First-principles data

When TiV2RuO6 [R3] ((0001) in-plane biaxial strain of -0.5%) is calculated with MACE-MPA-0 (machine-learned potential), the volume is 10.6 Å³ per atom.
When rhombohedral aluminum trifluoride ((0001) in-plane biaxial strain of +1%) is calculated with PBE, the volume is 11.8 Å³ per atom. In the lab, unstrained AlF3 (R-3c) shows a volume of 10.92 Å³/atom (diffraction).
We ran PBEsol on Hf2ZrGeO8 [Cm] and found that its volume is 13.6 Å³ per atom.
When 2H-tungsten diselenide ((0001) in-plane biaxial strain of -1.2%) is calculated with PET-OMAD-S+D3(BJ) (machine-learned potential), the volume is 18.5 Å³ per atom. When unstrained WSe2 (P63/mmc) is measured, the volume is 20.26 Å³/atom (diffraction).
When zirconium dialuminide [Fddd] is calculated with PBE, the volume is 19.0 Å³ per atom.
When MgSn5O6 [P4mm] ((001) in-plane biaxial strain of -1.5%) is calculated with rev-vdW-DF2, the volume is 17.7 Å³ per atom.
We ran MACE-MPA-0 (machine-learned potential) on Ti4Ni4GeSi3 [Pm] (at a pressure of 16 GPa) and found that its volume is 12.4 Å³ per atom.
When rock-salt rubidium bromide (at a pressure of 1 GPa) is calculated with r²SCAN, the volume is 39.1 Å³ per atom. In experiments on RbBr (Fm-3m) at ambient pressure, the volume is 40.65 Å³/atom (diffraction).
We ran AM05 on InGaAl2N4 [Cm] and found that its volume is 11.9 Å³ per atom.
When RhPd [P4/mmm] is calculated with SCAN, the volume is 14.1 Å³ per atom.
We ran AM05 on CsCl-type SiRu [Pm-3m] ((001) in-plane biaxial strain of +1.6%) and found that its volume is 12.6 Å³ per atom.
We ran PW91 on cubic hafnium dioxide [Fm-3m] and found that its volume is 10.9 Å³ per atom. Measurements on it find a volume of 11.15 Å³/atom (diffraction).